Calculated properties

zincospiroffite (Zn₂Te₃O₈)
functional: DFT-HSE06
electronic part of the relative permittivity (εel): 3.71
frequency of the lowest-lying optic mode at the zone centre: 44 cm^-1
maximum phonon frequency ω_max at Γ (with NAC): 793 cm^-1

monoclinic LaTaO₄
functional: DFT-r2SCAN
electronic part of the relative permittivity (εel): 4.73
frequency of the lowest-lying optic mode at the zone centre: 29 cm^-1
maximum phonon frequency ω_max at Γ (with NAC): 866 cm^-1
average polar-mode frequency ⟨ω⟩: 83 cm^-1
lab value: electronic permittivity = 4.63 (monoclinic P21/c, ceramic, 300 K, infrared reflectivity fit)

ZrTi₂S₆ in R3̄
functional: DFT-r2SCAN
electronic part of the relative permittivity (εel): 12.22

CsLiHfSe₃ in Cmcm
functional: DFT-r2SCAN
electronic part of the relative permittivity (εel): 6.27

HgAlS₂ in P1̄
functional: DFT-r2SCAN
electronic part of the relative permittivity (εel): 6.04

Na₂PtSe₂ in Cmc2₁
functional: DFT-r2SCAN
electronic part of the relative permittivity (εel): 6.68

Li3TlCl6 in C2/m
functional: DFT-r2SCAN
electronic part of the relative permittivity (εel): 3.30

NbOCl₃ in P4̄2₁m
functional: DFT-r2SCAN
electronic part of the relative permittivity (εel): 3.70